Simulation summary

At the PBEsol level, ordered PdTe0.75Se1.25 (P3m1) shows a bulk modulus of 75 GPa.
According to PET-OMat-S (machine-learned potential), NaAlNH (P63mc) has a bulk modulus of 79 GPa.
According to PET-OMAD-S (machine-learned potential), RhPdZn2 (P4/mmm) has a bulk modulus of 167 GPa.
According to SevenNet-l3i5 (machine-learned potential), Rb2BaSrSb2 (P-4m2) has a bulk modulus of 16 GPa.
According to SevenNet-l3i5 (machine-learned potential), SrCaAuGa (R3m) has a bulk modulus of 28 GPa.
At the PET-OMat-S (machine-learned potential) level, LaYCu2 (Fm-3m) shows a bulk modulus of 60 GPa.
According to PET-OMat-S (machine-learned potential), TiWSi4 (F222) has a bulk modulus of 179 GPa.
In the lab, BPO4 (I-4) shows a bulk modulus of 56 GPa (powder, high-pressure X-ray diffraction). According to r²SCAN, cristobalite-type boron phosphate (I-4) (at 12 GPa) has a bulk modulus of 111 GPa.
At the PET-OMAD-S (machine-learned potential) level, AlSiCN (P3m1) shows a bulk modulus of 199 GPa.
At the PET-MAD-S 1.6 (machine-learned potential) level, ZrSc3In2Al2 (I4mm) shows a bulk modulus of 72 GPa.
According to PBEsol, Sc2SSe2 (Immm) has a bulk modulus of 55 GPa.
According to PBEsol, Na3LuBr6 (R3) has a bulk modulus of 19 GPa.
At the PET-OMAD-S (machine-learned potential) level, RuZnGa2 (P4/mmm) (remark: doubtful: it relaxed to a cell whose proportions differ from the given one's by over 8%) shows a bulk modulus of 150 GPa.
At the PET-MAD-S 1.6 (machine-learned potential) level, Hf2ZrVN4 (Pmm2) shows a bulk modulus of 250 GPa.
According to PBEsol, ordered BaSe0.75Te0.25 (I4/mmm) has a bulk modulus of 38 GPa.
According to SevenNet-0 (machine-learned potential), Al3GaTiO8 (Cm) has a bulk modulus of 155 GPa.
At the HSE06 level, MgYZnGe2 (P3m1) shows a bulk modulus of 66 GPa.
At the PBEsol level, Ca2SeF2 (I4/mmm) shows a bulk modulus of 65 GPa.
At the MACE-MPA-0 (machine-learned potential) level, DyYTi4Co4 (Cmmm) shows a bulk modulus of 123 GPa.
At the PBEsol level, RbNaCdSe2 (I-4m2) shows a bulk modulus of 22 GPa.
At the PBEsol level, ZnGa2SeSTe2 (P1) shows a bulk modulus of 39 GPa.
At the HSE06 level, Hf3CuZn2 (P4/mmm) shows a bulk modulus of 121 GPa.
According to PBEsol, CsSnO6I (P312) has a bulk modulus of 49 GPa.
At the PET-MAD-S 1.6 (machine-learned potential) level, Sr2Hf3S8 (C2/m) shows a bulk modulus of 56 GPa.